Computed values

Compound	Symmetry	Case	Theory	Remark	Result	experiment
Al4Si2SeS	Aem2	-	PBE0	-	theoretical band-gap energy 1.53 eV	-
CdHg3Zn4Se8	P3m1	-0.8% equibiaxial strain in (10-10)	r²SCAN	-	strain energy 0.917 meV/atom; mean in-plane stress (negative in compression) -0.710 GPa	-
MgSc3O	Pm-3m	-	GGA-PBEsol	-	DOS near EF (about ±0.2 eV) 0.554 states/eV per atom	-
TiC	P63/mmc	-	DFT-LDA	-	DOS near EF (about ±0.2 eV) 0.264 states/eV per atom; Fermi velocity averaged over the Fermi surface 4.218 10⁵ m/s	-
CaIn2SiO6	Cc	-3.6% equibiaxial strain in (001)	HSE	-	theoretical lowest direct band-gap energy E_dir 3.957 eV	-
PtMo2Se2Te4	P-6m2	-	r2SCAN+rVV10	-	mean atomic volume 25.4 Å³ per atom	-
Nb2N	P42/mnm	-	r²SCAN	-	formation energy from the elements -0.94 eV/atom	Nb2N (phase not stated): formation enthalpy = -246.9 kJ/mol, or -0.853 eV/atom (298 K)
CdS	P63mc	-	HSE	-	theoretical band-gap energy 2.12 eV	CdS (wurtzite, zincblende): band gap = 2.42 eV (300 K, direct)
Ba2LaSbO6	P4/mmm	-	r2SCAN-L	-	theoretical band-gap energy 0.00 eV	-
Ga4AlP2As3	Imm2	-2.4% equibiaxial strain in (010)	r²SCAN	doubtful	589 nm extinction coefficient 0.071	-
CuPtNi2Al2	Amm2	+0.8% [001] uniaxial strain	HSE	-	theoretical band-gap energy 0.00 eV	-
Bi3O4Br	P4/mmm	-	MACE-MPA-0 (machine-learned potential)	-	mean atomic volume 18.9 Å³ per atom	Bi3O4Br (Pnna): volume = 19.23 Å³/atom (diffraction)
Sn3Ge4Si3	Imm2	-	SevenNet-0 (machine-learned potential)	-	formation energy from the elements 0.08 eV/atom	-
Cu3P2O8	P-1	-	DFT-LDA	not the ground state; doubtful: it includes the strain energy of another functional's geometry	formation energy from the elements -1.73 eV/atom	formation enthalpy = -2231.4 kJ/mol (298 K)
Y6PbGe3Si4	P1	-	r²SCAN	-	maximum distance from Si to its first-shell neighbors 2.437 Å	-
CoPt4	I4/mmm	+1.6% equibiaxial strain in (001)	vdW-DF-cx	-	DOS near EF (about ±0.2 eV) 1.451 states/eV per atom; DOS spin polarization near EF -9.00 %; highest spin magnetic moment among all atomic sites 1.853 μ_B	-
Ti3Rh6Fe2Ir	C2/m	-	GGA-PBEsol	-	density ρ 10.95 g/cm^3; average distance from each atom to its closest neighbor 2.613 Å; unit-cell parameter a 9.136 Å; b lattice parameter 5.414 Å; lattice parameter c 6.538 Å; β angle of the conventional unit cell 92.76 °	-
WB2	R-3m	-	HSE	-	DOS near EF (about ±0.2 eV) 0.113 states/eV per atom; GH 262.9 GPa; isotropic Young's modulus in the Voigt–Reuss–Hill (VRH) scheme 624.4 GPa; second-order elastic constant C11 589.3 GPa; second-order elastic constant C12 197.9 GPa; second-order elastic constant C13 120.7 GPa	-
Sn2CrTe6	C2/m	-	r2SCAN+rVV10	-	density ρ 6.582 g/cm^3; average distance from each atom to its closest neighbor 2.850 Å; unit-cell parameter a 14.02 Å; b lattice parameter 4.151 Å; lattice parameter c 9.212 Å; β angle of the conventional unit cell 96.94 °	-
Pb2FeSbO6	Fm-3m	-	r²SCAN	not the ground state; doubtful	hole effective mass (harmonic mean over directions) 0.667 m0	-
Fe3CoPdIr	P3m1	-	PET-OMat-S (machine-learned potential)	-	second-order elastic constant C44 40.86 GPa; Poisson's ratio νH in the Hill approximation 0.405; polycrystalline P-wave velocity 4.373 km s⁻¹; transverse elastic wave velocity in the polycrystal 1.744 km s⁻¹; elastic-constant Debye temperature TD 249.8 K	-
C2H18CdN2O12S2	P-1	-	AK13	-	theoretical band-gap energy 6.48 eV	-
NbV2W9	Immm	+1.8% shear, axes [010] and [001]	PET-OMat-S (machine-learned potential)	-	strain energy 1.474 meV/atom; shear component of the stress tensor 1.688 GPa	-
MgLa2Zn3Al4	P-4m2	-	HSE	-	second-order elastic constant C33 107.6 GPa; second-order elastic constant C44 61.93 GPa; Poisson's ratio νH in the Hill approximation 0.212; polycrystalline P-wave velocity 5.254 km s⁻¹; transverse elastic wave velocity in the polycrystal 3.176 km s⁻¹; elastic-constant Debye temperature TD 378.7 K	-